DFT results

crystal & symmetry & system & functional & result & experimental value \\
\hline
YFeF6 & Fm-3m & (110) surface, 8.7 Å film & r²SCAN & maximum site-projected spin moment 4.051 Bohr magnetons & - \\
MnV$_2$ZrO$_6$ & R3, rhombohedral & - & PBEsol & maximum site-projected spin moment 4.008 Bohr magnetons & - \\
wolframite NiWO$_4$ & - & - & PBEsol+SOC & maximum site-projected spin moment 1.500 Bohr magnetons; highest atom-resolved orbital moment m$_L$ in absolute value 0.149 Bohr magnetons & ordered moment 2.25 μB (single crystal, for Ni, single-crystal neutron diffraction) \\
MnPtNi2N & P4/mmm & Cr substituting for Mn, 1 in 8 & HISS & maximum site-projected spin moment 3.782 Bohr magnetons & - \\